Simulation summary

When CsPbCl2Br [P4/mmm] (-3% uniaxial strain along [100], other dimensions held) is calculated with PBEsol, the m$_{e}$* is 0.19 mₑ.
We ran LDA on Mo$_{6}$NiRh [Pm$\bar{3}$, No. 200] (+2% biaxial (110) strain at constant perpendicular cell length) and found that its average DOS within approximately ±0.2 eV of the Fermi level is 1.326 states/eV per atom.
We ran r2SCAN on Nb4W3Mo [Pm] (-4.5% biaxial strain in the (001) plane) and found that its a-axis length is 2.673 angstrom, its lattice parameter b is 8.682 angstrom, its lattice parameter c is 5.636 angstrom, its calculated density is 13.05 g/cm3, its mean nearest-neighbour distance is 2.673 angstrom and its shortest W–neighbor distance in the first coordination shell is 2.673 angstrom.
When InGa3As4 [P-43m] (+2.4% biaxial strain in the (001) plane) is calculated with PET-OMAD-S+D3(BJ) (machine-learned potential), the volume is 23.8 Å³ per atom.
We ran PBEsol on TaVO$_{5}$ [P2/m, No. 10] and found that its formation energy is -2.53 eV per atom.
We ran r2SCAN on ordered PbS$_{0.5}$Se$_{0.5}$ [R$\bar{3}$m, No. 166] and found that its volume is 27.8 Å³ per atom.
We ran r2SCAN on HfZrCN [R3m] and found that its formation energy is -1.62 eV per atom.
We ran PBE on cesium monoxide [R$\bar{3}$m, No. 166] (uniaxially strained by -1.5% along [1$\bar{1}$00]) (remark: doubtful) and found that its static dielectric constant ε$_{0}$ is 12.1.
We ran HSE06 on ScBa$_{2}$TaO$_{6}$ [P4/mmm, No. 123] (P4/mmm-ordered, unlike-pair fraction 67%) and found that its calculated band-gap energy is 4.37 eV. Experiment gives ScBa2TaO6 (Fm-3m) a band gap of 4.66 eV (powder, diffuse reflectance).
When ZrW2TiSi4 [Pmm2] (-0.5% biaxial strain in the (100) plane) is calculated with PBE, the volume is 15.7 Å³ per atom.
When Ge3Si3N8 [Pm] (-2.25% uniaxial strain along [010]) is calculated with HSE06@PBE, the calculated band-gap energy is 4.93 eV.
We ran MACE-MPA-0 (machine-learned potential) on ordered SbTe$_{0.5}$Se$_{0.5}$ [P3m1, No. 156] (remark: doubtful: it includes the strain energy of another functional's geometry) and found that its formation energy is -0.15 eV per atom.
When HfSi$_{5}$N$_{8}$ [I$\bar{4}$, No. 82] is calculated with HSE06@PBE, the calculated band-gap energy is 4.79 eV.
When SnGe$_{7}$SSe$_{7}$ [Pm, No. 6] (uniaxially strained by -0.75% along [001]) is calculated with rVV10, the calculated direct band gap is 0.791 eV.
We ran LDA on NaAuTe [P4/nmm, No. 129] and found that its bulk elastic modulus is 41 GPa.
We ran r2SCAN on Sc$_{2}$MnNiO$_{6}$ [P2$_{1}$/c, No. 14] and found that its largest local magnetic moment (spin contribution) is 2.950 Bohr magnetons.
When Zn$_{3}$InAlO$_{6}$ [R3m, No. 160] ((0001)-plane biaxial strain: +1%) is calculated with LAK, the E$_{strained}$ − E$_{unstrained}$ is 1.687 meV/atom and the average of the two in-plane principal stresses (tension taken as positive) is 2.481 GPa.
When GaAlSe$_{3}$ [C2/m, No. 12] (+2% biaxial (001) strain at constant perpendicular cell length) is calculated with PBE, the mean nearest-neighbour distance is 2.493 angstrom, the shortest Al–neighbor distance in the first coordination shell is 2.563 angstrom and the maximum first-shell bond length around aluminum is 2.699 angstrom.
We ran PBEsol on CdZnSSe [Pmm2, No. 25] ((100)-plane biaxial strain: +2.25%) and found that its volume is 24.1 Å³ per atom.
We ran PET-MAD-S 1.6 (machine-learned potential) on Ta$_{2}$NbBiO$_{10}$ [Amm2, No. 38] (remark: without LO-TO splitting) and found that its top zone-centre optical mode is 982 cm^-1.
When CdSn3O4 [Pmm2] is calculated with PBE+D3(BJ), the volume is 17.1 Å³ per atom.
We ran WC on Ni [Fm-3m] (spins alternating (001) planes) (remark: doubtful: it includes the strain energy of another functional's geometry) and found that its energy with respect to the ferromagnetically initialized state is 59.99 meV per Ni atom.
We ran PBE+D3(BJ) on Pb$_{2}$HgS$_{2}$Te [P3m1, No. 156] and found that its formation energy is -0.33 eV per atom.
We ran r2SCAN on GeSnSTe [P4/mmm, No. 123] and found that its a-axis length is 4.145 angstrom, its lattice parameter c is 6.038 angstrom, its calculated density is 5.620 g/cm3, its mean nearest-neighbour distance is 2.931 angstrom, its shortest Te–neighbor distance in the first coordination shell is 2.931 angstrom and its maximum first-shell bond length around tellurium is 3.019 angstrom.